First-principles data

When Be5S4Se [I-4m2] is calculated with DFT (PBE) (remark: doubtful: it includes the strain energy of another functional's geometry), the formation energy from the elements is -1.01 eV per atom.
When CsMn$_{2}$P$_{2}$ [I4/mmm] (spins alternating (110) planes) is calculated with DFT-LDA (remark: doubtful: it includes the strain energy of another functional's geometry), the energy relative to the FM-initialized state is 173.6 meV per Mn atom.
When SiO$_{2}$ [C2] (-1% uniaxial strain along [010]) is calculated with PBE+D3(BJ), the theoretical lowest direct band-gap energy E$_{dir}$ is 5.745 eV. In the lab, unstrained SiO2 (P42/mnm) shows an optical gap of 8.75 eV (single crystal, 290 K, optical absorption threshold).
We ran DFT (PBEsol) on K$_{2}$HfF$_{6}$ [C2/c] (+2% biaxial strain in the (001) plane) (remark: doubtful) and found that its electron band mass is 3.02 m0.
We ran SevenNet-0 (machine-learned potential) on WTiO$_{4}$ [Cmmm] (remark: doubtful: it relaxed to a cell whose proportions differ from the given one's by over 8%; without LO-TO splitting) and found that its maximum zone-center phonon frequency (no LO-TO splitting) is 670 cm^-1.
When RbSn3VO9 [P-6c2] is calculated with PBE+U, the net magnetization is 0.00 Bohr magnetons per atom.
When YGe2InTe5 [P3m1] is calculated with rev-vdW-DF2, the ρ is 6.044 g cm⁻³, the average distance from each atom to its closest neighbor is 2.955 Å, the a-axis length is 4.275 Å, the unit-cell edge length c is 17.13 Å and the average Y-site bond length (6 nearest neighbors) is 3.077 Å.
We ran DFT-LDA on AlGaN2 [Cm] and found that its formation energy from the elements is -1.44 eV per atom.
When TiSn$_{3}$O$_{6}$ [P4/mmm] is calculated with DFT-LDA, the hole effective mass (harmonic mean over directions) is 0.350 m0.
When a two-dimensional (2D) nanosheet of ordered Hf$_{0.5}$Zr$_{0.5}$Si$_{0.5}$Ge$_{0.5}$Te$_{4}$ is calculated with DFT (PBE), the average distance from each atom to its closest neighbor is 2.731 Å, the z$_{max}$ − z$_{min}$ of the atomic positions is 7.415 Å, the a-axis length is 4.007 Å, the length of lattice vector b is 11.03 Å and the average Zr-site bond length (8 nearest neighbors) is 2.977 Å.
We ran MACE-MPA-0 (machine-learned potential) on TaNbCN [R3m] (+2% biaxial strain in the (0001) plane) and found that its strain energy is 10.46 meV/atom and its mean in-plane stress (negative in compression) is 7.287 GPa.
When In3AlN4 [Pm] is calculated with DFT (PBEsol), the theoretical energy band gap is 0.37 eV.
When inverse Heusler Mn2CoSi [F-43m] is calculated with r2SCAN meta-GGA, the net magnetization is 2.11 Bohr magnetons per atom.
We ran DFT (PBEsol) on AgCrHfS4 [P2/m] (-0.8% uniaxial strain along [100]) and found that its average volume per atom is 19.2 Å³/atom.
We ran DFT (PBEsol) on PtGeSeTe [R3m] and found that its theoretical energy band gap is 0.00 eV.
When Li$_{2}$CdSnGe$_{2}$ [R3m] is calculated with r2SCAN meta-GGA (remark: doubtful: it includes the strain energy of another functional's geometry), the formation energy from the elements is -0.22 eV per atom.
We ran MACE-MPA-0 (machine-learned potential) on ordered NaTa$_{0.5}$Nb$_{0.5}$O$_{3}$ [P4/m] and found that its elastic stiffness coefficient c$_{44}$ is 80.42 GPa.
We ran GFN1-xTB (tight binding) on ordered Si$_{1.5}$Ge$_{0.5}$C [Cmc2$_{1}$] (remark: doubtful: it relaxed to a cell whose proportions differ from the given one's by over 8%) and found that its lowest Γ-point phonon frequency excluding acoustic modes (imaginary reported as negative) is 56.59 cm^-1.
We ran r2SCAN meta-GGA on ordered GeSe$_{0.25}$S$_{0.75}$ [Pm] (remark: doubtful: it includes the strain energy of another functional's geometry) and found that its formation energy from the elements is -0.25 eV per atom.
We ran r2SCAN meta-GGA on ordered PtS$_{0.5}$Se$_{1.5}$ [P$\bar{3}$m1] (P-3m1 order with 25% unlike pairs) (remark: doubtful: it includes the strain energy of another functional's geometry) and found that its formation energy from the elements is -0.41 eV per atom.
We ran DFT-LDA on SnPbZr2O6 [Pmm2] and found that its hole effective mass (harmonic mean over directions) is 0.579 m0.
We ran PET-OMAD-S (machine-learned potential) on Ti$_{2}$HfMoC$_{4}$ [C2/m] (-2.4% uniaxial strain along [010]) and found that its average volume per atom is 10.4 Å³/atom.
When ordered Mg$_{0.125}$Cd$_{0.375}$Zn$_{0.5}$O [P3m1] (-1% biaxial strain in the (0001) plane) is calculated with MACE-MPA-0 (machine-learned potential), the strain energy is 1.348 meV/atom and the mean in-plane stress (negative in compression) is -1.558 GPa.
When TiVO4 [Cmmm] (+1% biaxial strain in the (010) plane, other dimensions held) is calculated with DFT (PBE), the net magnetization is 0.17 Bohr magnetons per atom.
When Ta$_{3}$Mo$_{2}$CrN$_{6}$ [P3m1] is calculated with DFT (PBE) (remark: doubtful: it includes the strain energy of another functional's geometry), the formation energy from the elements is -0.66 eV per atom.
We ran MACE-MPA-0 (machine-learned potential) on CoPtCu$_{2}$Al$_{8}$ [C222] and found that its bulk modulus B$_{0}$ is 131 GPa.
We ran DFT (PBE) on Zn$_{4}$GeBr$_{4}$ [P$\bar{4}$3m] and found that its formation energy from the elements is -0.30 eV per atom.
When 1T-TiSe$_{2}$ (+1% biaxial strain in the (0001) plane) is calculated with r2SCAN+D3(BJ) (remark: without LO-TO splitting), the maximum zone-center phonon frequency (no LO-TO splitting) is 303 cm^-1.
When NbSiC2 [P3m1] (P3m1 order with 38% unlike pairs) is calculated with PET-OMAD-S (machine-learned potential), the formation energy from the elements is 0.08 eV per atom.
When LiBiI$_{4}$ [Imma] (+1% biaxial strain in the (001) plane, other dimensions held) is calculated with PBE+D3(BJ) (remark: doubtful), the hole effective mass (harmonic mean over directions) is 0.830 m0.
We ran DFT (PBE) on Li$_{2}$CoSn [P$\bar{3}$m1] and found that its largest on-site spin moment is 0.660 μ_B.
We ran rev-vdW-DF2 on MgGe$_{2}$Sn$_{3}$O$_{6}$ [P4mm] and found that its average volume per atom is 16.7 Å³/atom.